Calculated properties

Within rVV10, substitutional germanium on the phosphorus site (site 2 of 5) in SbP<sub>5</sub> in Cm (substitution level 1/30) is found to have a substitution energy of 0.03 eV.
Within HSE06, a neutral hafnium-on-niobium antisite defect in HfNbN<sub>2</sub> in Pbcm (32-atom supercell) is found to have a density of states within about 0.4 eV of the Fermi level of 0.232 states/eV per atom.
WPt<sub>5</sub> in R32 was studied in EAM (force field), where its lowest optical phonon at the zone centre (negative if imaginary) equals 49.36 cm⁻¹.
Within rVV10, a nanosheet of Cu<sub>2</sub>VS<sub>4</sub> in P-42m (N = 2 layers) is found to have a cleavage energy of 0.39 J/m2.
In experiments on Mg2Si (Fm-3m), the formation enthalpy is -67 kJ/mol. Within LDA, Mg<sub>2</sub>Si in P-62m (remark: doubtful: it includes the strain energy of another functional's geometry) is found to have a formation energy of -0.03 eV/atom.
Within B1WC, SnGe5Si2 in Pm (remark: doubtful) is found to have a theoretical widest gap near the Fermi level of 0.207 eV and a theoretical gap between filled and empty levels of 0.207 eV.
Within HSE06, InAl<sub>3</sub>As<sub>2</sub>Sb<sub>2</sub> in Cmm2 is found to have a theoretical widest gap near the Fermi level of 1.160 eV and a theoretical gap between filled and empty levels of 1.160 eV.
Within PBEsol, Fe substituting for Rh (site 1 of 3) in Sc2Ir3Rh3B4 in P2/m (1 in 6) is found to have a substitution energy of 0.44 eV.